Compound  Symmetry  Case  Method  Remark  Result  experiment
anatase-type ZrO2  I41/amd  +0.5% uniaxial strain along [001]  HSE06@PBE  -  calculated smallest direct gap 6.145 eV  unstrained ZrO2 (monoclinic, P21/c): smallest direct gap = 5.3 eV (electron energy loss spectroscopy)
ordered Sn0.5Si0.5O2  Pc, monoclinic  +3% biaxial strain in the (001) plane  DFT-r2SCAN  -  cell volume per atom 17.9 A^3/atom  -
3C-carborundum  -  -  DFT-PBEsol  without LO-TO splitting  top zone-centre optical mode 788 cm⁻¹  highest zone-centre phonon = 797.5 cm⁻¹ (3C (zinc blende), 292 K, FTIR reflectance)
TiCr3O6  R3  -  PET-OMat-S (machine-learned potential)  -  cell volume per atom 10.5 A^3/atom  -
InV4C3  P63/mmc, hexagonal  +4.5% biaxial strain in the (0001) plane, other dimensions held  PW91  -  mean density of states in a window of roughly ±0.4 eV centred on E_F 0.701 states/eV per atom  -
copper indium selenide (CuInSe2)  P3m1, trigonal  -  PET-MAD-S 1.6 (machine-learned potential)  -  VRH shear modulus G 18.20 GPa; Young's modulus E in the Hill approximation 49.16 GPa; stiffness matrix element C11 88.12 GPa; stiffness matrix element C12 47.84 GPa; stiffness matrix element C13 29.65 GPa; stiffness matrix element C33 103.9 GPa  CuInSe2 (I-42d): shear modulus = 21.81 GPa (polycrystal, 295 K, from pulse-echo speeds of sound); CuInSe2 (chalcopyrite, I-42d): Young's modulus = 68.8 GPa (ultrasound)
V2MnFe  P4/mmm  -  DFT-PBEsol  -  net spin moment 0.13 μ_B/atom  -
3R-MoSSe  -  -  GW (G0W0@PBE)  -  calculated smallest direct gap 2.041 eV  -
NbTaO5  Pm, monoclinic  +2.4% biaxial strain in the (010) plane  DFT-PBE  -  effective mass of electrons 0.80 m₀  -
GeSb2S4  R3m, rhombohedral  -1.5% biaxial strain in the (0001) plane  rev-vdW-DF2  -  lattice parameter along the a axis 3.805 Å; c lattice constant 38.34 Å; ρ 4.605 g/cm^3; mean NN distance 2.648 Å; shortest Sb nearest-neighbour distance 2.651 Å; longest center-to-vertex distance in the Sb coordination polyhedron 2.901 Å  -
AlPt2O4  Fd-3m, cubic  -  DFT-r2SCAN  without LO-TO splitting  top zone-centre optical mode 628 cm⁻¹  -
VPtSe2Te2  P2/m  -  rev-vdW-DF2  -  E_f -0.36 eV per atom  -